Simulation summary

Ga5InP6 (space group P3m1) by DFT (PBEsol) -> volume 20.9 Å³/atom
monoclinic Ge8SSe7 (space group Cm), +1.6% (001) biaxial strain by rev-vdW-DF2 -> volume 23.7 Å³/atom
orthorhombic GeAs2S2Te2 (space group Imm2), at 1 GPa by r2SCAN meta-GGA -> volume 24.6 Å³/atom
4H-germanium (space group P63/mmc) by Tersoff (force field) -> volume 22.6 Å³/atom [measured: Ge (Fd-3m): volume = 22.64 Å³/atom (298 K, diffraction)]
orthorhombic V2SeO4F2 (space group Imma) by PBE+U -> volume 14.6 Å³/atom
rhombohedral Li2ZrMoO6 (space group R3) by DFT (PBEsol) -> volume 10.6 Å³/atom
rhombohedral MgRe4O8 (space group R-3m) by SevenNet-l3i5 (machine-learned potential) (remark: doubtful: it relaxed to a cell whose proportions differ from the given one's by over 8%) -> volume 10.8 Å³/atom
HfNb3N4 (space group R-3m) by PET-MAD-S 1.6 (machine-learned potential) -> volume 11.0 Å³/atom
orthorhombic PtMoS4 (space group Imma) by SCAN -> volume 20.0 Å³/atom
tetragonal WMo2 (space group I4/mmm) by DFT (PBEsol) -> volume 15.5 Å³/atom
wurtzite aluminum antimonide, -2.25% (10-10) biaxial strain by WC -> volume 28.2 Å³/atom [measured: unstrained AlSb (F-43m): volume = 28.86 Å³/atom (diffraction)]
HfSTe (space group P3m1) by optB88-vdW -> volume 26.6 Å³/atom
cubic Ac2ZnSn (space group Fm-3m), +0.5% (001) biaxial strain by r2SCAN meta-GGA -> volume 32.5 Å³/atom
orthorhombic Al5P4As (space group Imm2), -1% [100] uniaxial strain by GFN1-xTB (tight binding) -> volume 21.4 Å³/atom
hexagonal BaSrPt2O6 (space group P-6m2), at 2.5 GPa by DFT (PBEsol) -> volume 14.1 Å³/atom
ZrVW (space group Imma), -0.5% biaxial strain in the (001) plane by DFT (PBEsol) -> volume 16.9 Å³/atom
hexagonal tungsten carbide (space group P-6m2) by DFT (PBE) -> volume 10.4 Å³/atom [measured: volume = 10.38 Å³/atom (300 K, diffraction)]
monoclinic Sc2HfGeO7 (space group Cm), at 5 GPa by MACE-MPA-0 (machine-learned potential) -> volume 11.4 Å³/atom
trigonal HgCdSe2 (space group P3m1) by SevenNet-0 (machine-learned potential) -> volume 30.5 Å³/atom
tetragonal yttrium tantalate (space group P-4m2) by DFT (PBEsol) -> volume 11.2 Å³/atom [measured: YTaO4 (P2/c): volume = 12.22 Å³/atom (diffraction)]
trigonal GaB3N3P (space group P3m1) by PBE+D3(BJ) -> volume 11.0 Å³/atom
trigonal YHfZr2 (space group P3m1) by DFT (PBE) -> volume 24.9 Å³/atom
orthorhombic BST50 (space group Amm2) by MACE-MPA-0 (machine-learned potential) -> volume 12.9 Å³/atom
monoclinic NbMo3N4 (space group P2/m) by DFT (PBEsol) -> volume 10.0 Å³/atom